Simulation summary

TiRh3 [Pm-3m] by revPBE -> lattice constant a 3.866 Å [observed: a = 3.845 Å (annealed at 600 to 900 C)]
δ3-molybdenum mononitride by BEEF-vdW -> isotropic shear modulus 202 GPa, isotropic Young's modulus 501 GPa, isotropic Poisson's ratio 0.239, elastic constant C11 514 GPa, elastic constant C12 177 GPa, elastic constant C13 209 GPa [observed: shear modulus = 190 GPa (ultrasonic sound velocities)]
antimony selenide iodide (SbSeI) [Pnma, No. 62], geometry: r2SCAN-rVV10 by HSE06 with spin-orbit coupling -> calculated band gap 1.8 eV [observed: band gap = 1.61 eV (SbSI type)]
tin hexaselenohypodiphosphate (Sn2P2Se6) [P21/c, No. 14] by BLYP (remark: it relaxed far from the starting structure) -> calculated least direct gap 1.64 eV [observed: band gap = 1.73 eV (single crystal)]
cubic BaZrO3 [Pm-3m], on the r2SCAN structure by mBJ -> calculated least direct gap 4.45 eV [observed: smallest direct gap = 4.89 eV (cubic perovskite, UV-visible transmittance)]
Ba2SmInSe5 [Cmc21, No. 36] by rVV10 -> formation energy -1.7 eV per atom
mixed-valence perovskite CsAuBr3 by B3LYP -> lattice constant a 8.191 Å, lattice constant c 12.106 Å [observed: a = 7.787 Å (tetragonal distorted perovskite, single crystal, 298 K, single-crystal X-ray diffraction)]
beta-gallium monosulfide by LAK -> volume 23 Å³ per atom [observed: volume = 21.57 Å³/atom (diffraction)]
lithium hydride (LiH) [Fm-3m, No. 225] by RPBE -> elastic constant C33 74.1 GPa, elastic constant C44 46.6 GPa, elastic constant C66 46.6 GPa [observed: C44 = 46.2 GPa (NaCl type, single crystal, 298 K, 7Li isotope, ultrasonic)]
Bi2Fe4O9 [Pbam] by r²SCAN+rVV10 (remark: in its own antiferromagnetic order) -> net magnetic moment 0.0 μB per atom
calcite-type cobaltous carbonate by BEEF-vdW (remark: in its own antiferromagnetic order) -> net magnetic moment 0.0 μB per atom
cubic Laves phase GdAl2 by r2SCAN -> spin moment of Gd 7.33 μB
skutterudite rhodium triarsenide by OFR2 -> elastic constant C33 255 GPa, elastic constant C44 77.0 GPa, elastic constant C66 77.0 GPa
CsCeCdSe3 [Cmcm, No. 63] by r²SCANh -> lattice constant a 4.427 Å, lattice constant b 16.016 Å, lattice constant c 11.526 Å [observed: a = 4.388, b = 15.758, c = 11.424 Å (153 K, diffraction, on the paper's own axes)]
wurtzite BeO [P63mc] by revPBE -> formation energy -2.6 eV per atom [observed: formation enthalpy = -610.9 kJ/mol (298 K)]
CsCdAuS2 [Cmme, No. 67], geometry: r2SCAN-rVV10 by HSE06 -> calculated band gap 3.1 eV [observed: CsCdAuS2 (orthorhombic): band gap = 3.06 eV]
Ag2WO4 [Pnn2] by r2SCAN (remark: the highest polar mode's) -> TO phonon at Γ 888 cm⁻¹
β-MnS [F-43m] by OFR2 -> lattice constant a 5.425 Å [observed: a = 5.615 Å (cubic, F-43m)]
Cr3B4 [Immm, No. 71] by PBEsol -> volume 8 Å³ per atom [observed: volume = 8.20 Å³/atom (diffraction)]
villiaumite (sodium fluoride) by revPBE -> highest phonon at Γ with LO-TO splitting 373 cm⁻¹, LO phonon at Γ 373 cm⁻¹ [observed: zone-centre LO phonon = 422 cm⁻¹ (single crystal)]
Ba2YbTaO6 [Fm-3m, No. 225], geometry: r2SCAN-rVV10 by HSE06 (remark: on the structure from r²SCAN+rVV10) -> electronic permittivity 4.12
marcasite-type ruthenium diphosphide, at the r²SCAN equilibrium geometry by G0W0 from r²SCAN -> calculated band gap 1.0 eV [observed: optical gap = 1.0 eV (298 K, approximate, sintered sample, diffuse reflectance)]
CoFe2O4 [Imma] by PBE0 -> isotropic shear modulus 75.4 GPa, isotropic Young's modulus 200 GPa, isotropic Poisson's ratio 0.330 [observed: CoFe2O4 (Fd-3m): Poisson's ratio = 0.307 (polycrystal, 95% dense, ultrasonic longitudinal and transverse speeds)]
hafnium tin carbide MAX phase by PBE0 -> volume 17 Å³ per atom
cobalt monoboride (CoB) [Pnma, No. 62] by RPBE -> lattice constant a 5.204 Å, lattice constant b 3.078 Å, lattice constant c 3.940 Å [observed: a = 5.25, b = 3.042, c = 3.956 Å (powder X-ray diffraction, on the paper's own axes)]
PdTe2 [P-3m1] by PBE+D3 -> formation energy -0.3 eV per atom [observed: formation enthalpy = -75.75 kJ/mol (298.15 K, solution calorimetry)]
LaPt [Cmcm, No. 63] by HSE06 -> lattice constant a 3.965 Å, lattice constant b 11.751 Å, lattice constant c 4.343 Å [observed: a = 3.974, b = 11.037, c = 4.558 Å (on the paper's own axes)]
rock salt europium monotelluride by vdW-DF3-opt2 -> isotropic shear modulus 25.9 GPa, isotropic Young's modulus 63.4 GPa, isotropic Poisson's ratio 0.223, elastic constant C11 107 GPa, elastic constant C12 3.6 GPa, elastic constant C13 3.6 GPa [observed: C11 = 93.6 GPa (single crystal, 77.6 K, ultrasonic velocities), C12 = 6.7 GPa (77.6 K)]
lithium indium disulfide (LiInS2) [Pna21, No. 33] by HSE06 -> volume 23 Å³ per atom [observed: volume = 22.43 Å³/atom (diffraction)]
Na2Zn3(SeO3)4 [C2/c, No. 15] by r2SCAN -> formation energy -1.3 eV per atom
rock salt europous oxide by PBE0 -> isotropic shear modulus 61.9 GPa, isotropic Young's modulus 152 GPa, isotropic Poisson's ratio 0.230, elastic constant C11 188 GPa, elastic constant C12 46.7 GPa, elastic constant C13 46.7 GPa [observed: C11 = 192 GPa (single crystal, 78 K, ultrasonic velocities), C12 = 42 GPa (ultrasonic velocity)]
aluminium tungstate (Al2W3O12) [Pbcn, No. 60] by B3LYP -> formation energy -2.7 eV per atom